formula	symmetry	case	observed	functional	remark	result
RuPtGa2	Fm-3m	-	-	CHGNet 0.3.0 (machine-learned potential)	-	volume 14.6 Å³/atom
Pd6AgAu3In2	Cm	-	-	PET-MAD-S 1.6 (machine-learned potential)	-	shear modulus (Hill average) 42.58 GPa; Young's modulus (Hill average) 114.9 GPa; Poisson's ratio (Hill average) 0.349; longitudinal speed of sound in a polycrystal 3.748 km/s; transverse speed of sound in a polycrystal 1.803 km/s; elastic Debye temperature 236.8 K
SbTeS	C2/m	-	-	GGA-PBEsol	-	mean distance from the Sb site to its 6 nearest neighbours 2.950 Å
Rb2KTlCl4	P2/m	-	-	GGA-PBEsol	doubtful	hole mass (harmonic mean over directions) 1.727 m_e
YHBrI	P63mc	-	-	DD-PBE0	-	calculated band gap 4.60 eV
CdSnSeO6	P312	-	-	r²SCAN	-	lowest optical phonon at the zone centre (negative if imaginary) 109.1 cm⁻¹; mean electronic relative permittivity 4.003; long-wavelength refractive index (mean over directions) 2.001; birefringence (extraordinary less ordinary index) -0.148
HfSnO4	Pmmm	-	-	r²SCAN	-	lattice constant a 3.206 Å; lattice constant b 6.795 Å; lattice constant c 6.802 Å; density 8.096 g/cm³; mean distance to the nearest neighbour 2.073 Å
CaY2InN	P4/mmm	-	-	HSE	-	bulk modulus 80 GPa
Mo2O2IBr3	P1	-	-	r²SCAN	-	spin polarisation near the Fermi level 15.15 %
LiRh2Sn	Fm-3m	-	-	r²SCAN	-	lowest optical phonon at the zone centre (negative if imaginary) 182.3 cm⁻¹
BaPdSi2	R-3m	-	-	SCAN	-	density of states within about 0.2 eV of the Fermi level 0.339 states/eV per atom; mean Fermi velocity 5.735 10⁵ m/s
ScAlN2	C2/m	-	-	PET-MAD-S 1.6 (machine-learned potential)	-	volume 11.6 Å³/atom
InSnI2Br	Cm	-	-	PET-MAD-S 1.6 (machine-learned potential)	-	transverse speed of sound in a polycrystal 1.049 km/s; elastic Debye temperature 100.8 K
delafossite LaCuO2	R-3m	-	highest zone-centre phonon = 652 cm⁻¹ (3-layer polytype, powder, Raman)	optPBE-vdW	without LO-TO splitting	highest zone-center phonon 617 cm-1
Ta5Ni2	I4/mmm	keeping the Ta5Pd2 lattice	-	SevenNet-0 (machine-learned potential)	-	lowest optical phonon at the zone centre (negative if imaginary) 35.73 cm⁻¹
ZrMoN	P4/nmm	at 4 gigapascals	-	GGA-PBEsol	-	density of states within about 0.2 eV of the Fermi level 0.418 states/eV per atom
OsAlCl6	R-3m	-	-	PET-OMat-S (machine-learned potential)	not the ground state	volume 36.7 Å³/atom
Mo	Im-3m	+0.8% biaxial strain in the (111) plane	unstrained Mo (Im-3m): band gap = 0 eV (a metal, no gap)	HSE	-	calculated band gap 0.00 eV
RhPS	P213	-	RhPS (pyrite type): density = 6.14 g/cm³ (298 K, X-ray density)	HSE	-	density 6.183 g/cm³; mean distance to the nearest neighbour 2.208 Å; lattice constant a 5.628 Å; mean distance from Rh to its 6 nearest neighbours 2.363 Å
Ti5Sn	Cmmm	-	-	GAM	-	volume 17.9 Å³/atom
HfZr4S10	C2/m	-	-	r2SCAN+rVV10+SOC	doubtful: it includes the strain energy of another functional's geometry	formation energy -1.88 eV/atom
Ni6Ga4MgAl	I4/mmm	-	-	MACE-MPA-0 (machine-learned potential)	-	volume 12.6 Å³/atom
YTi2N3	I4/mmm	keeping the YZr2N3 lattice	-	LDA (VWN)	-	density of states within about 0.2 eV of the Fermi level 0.469 states/eV per atom
Sr2InBiO6	C2/m	-	-	MACE-MPA-0 (machine-learned potential)	-	bulk modulus 116 GPa
alpha-VIr	Cmmm	+2.4% uniaxial strain along [010]	-	DFT-LDA	-	density of states within about 0.2 eV of the Fermi level 0.703 states/eV per atom; mean Fermi velocity 2.724 10⁵ m/s; energy relative to the unstrained cell 6.500 meV/atom; uniaxial stress, positive in tension 6.535 GPa
LiSr2NTe	P4/mmm	-	-	SevenNet-l3i5 (machine-learned potential)	-	lowest optical phonon at the zone centre (negative if imaginary) 72.27 cm⁻¹
Be2Zn3Se4Te	R3m	-	-	r²SCAN	without LO-TO splitting	highest zone-center phonon 536 cm-1
CuAuSn	P42/mmc	-	-	r²SCAN	-	lattice constant a 4.192 Å; density 10.96 g/cm³; mean distance to the nearest neighbour 2.658 Å; mean distance from Au to its 4 nearest neighbours 2.658 Å
BaPd2P2	P4/mmm	-	-	HSE03+SOC	-	calculated band gap 0.00 eV
CsRbMgSe2	I-4m2	-	-	r2SCAN+rVV10	-	calculated smallest direct gap 1.730 eV
BaSrAs2	P-6m2	-	-	GGA-PBEsol	-	lowest optical phonon at the zone centre (negative if imaginary) 93.55 cm⁻¹
Sc6BiSbPS3	C2	-	-	HSE	-	formation energy -1.57 eV/atom